{"compound": "W2Mo2Te5SSe2", "space_group": "Pm", "method": "r2SCAN+rVV10", "mean electron effective mass [m_e]": 0.87}
{"compound": "Cd4Se3Te", "space_group": "Pmm2", "method": "DFT (r2SCAN)", "formation energy [eV/atom]": -0.70}
{"compound": "AgCdTiZn", "space_group": "P4mm", "method": "PET-OMAD-S (machine-learned potential)", "shear modulus (Hill average) [GPa]": 40.12, "Young's modulus (Hill average) [GPa]": 106.5, "elastic constant C11 [GPa]": 143.2, "elastic constant C12 [GPa]": 81.65, "elastic constant C13 [GPa]": 87.20, "elastic constant C33 [GPa]": 129.6}
{"compound": "beta-bismuth tetratitanate", "system": "+2% biaxial strain in the (001) plane", "method": "r2SCAN+SOC", "calculated band gap [eV]": 2.50, "lab value": "unstrained Bi2Ti4O11 (monoclinic, C2/c): optical gap 3.24 eV (powder, UV-Vis diffuse reflectance)"}
{"compound": "VIrSb", "space_group": "F-43m", "system": "at 2.5 GPa", "method": "TASK", "density of states within about 0.2 eV of the Fermi level [states/eV per atom]": 0.646, "mean Fermi velocity [10⁵ m/s]": 2.273, "spin polarisation near the Fermi level [%]": 96.32, "largest spin moment on one atom [μB]": 1.426}
{"compound": "Ga3Nb2Pd3", "space_group": "C222", "method": "r2SCAN+SOC", "density of states within about 0.4 eV of the Fermi level [states/eV per atom]": 0.708}
{"compound": "CsGeTeS2", "space_group": "P1", "method": "DFT (r2SCAN)", "volume [Å³/atom]": 36.1}
{"compound": "Be4CdS2Se3", "space_group": "Imm2", "method": "AM05", "remark": "doubtful: it includes the strain energy of another functional's geometry", "formation energy [eV/atom]": -0.74}
{"compound": "2H-tungsten(IV) selenide", "space_group": "P6_3/mmc", "system": "-2% uniaxial strain along [0001]", "method": "r2SCAN+D3(BJ)", "volume [Å³/atom]": 20.2, "lab value": "unstrained WSe2 (P63/mmc): volume 20.15 Å³/atom (diffraction)"}
{"compound": "GePdS4", "space_group": "P2/m", "system": "at 8 GPa", "method": "r2SCAN+rVV10", "lowest optical phonon at the zone centre (negative if imaginary) [cm⁻¹]": 129.8}
{"compound": "Mg3ZnTe4", "space_group": "P-43m", "system": "+3% biaxial strain in the (111) plane", "method": "hybrid DFT (HSE06)", "calculated smallest direct gap [eV]": 2.421}
{"compound": "Cu2GaGe3", "space_group": "P-4m2", "method": "DFT (PBEsol)", "phonon-limited resistivity at 300 K [μΩ cm]": 12.9}
{"compound": "HgK2S4Si", "space_group": "I-42m", "method": "PET-OMat-S (machine-learned potential)", "volume [Å³/atom]": 29.1}
{"compound": "Au6Cu", "space_group": "P4/mmm", "method": "SOGGA", "volume [Å³/atom]": 17.3}
{"compound": "O4SnZr", "space_group": "P2_12_12_1", "method": "DFT (r2SCAN)", "calculated band gap [eV]": 3.30}
{"compound": "Na2YAgI2Br4", "space_group": "P1", "method": "WC", "volume [Å³/atom]": 32.8}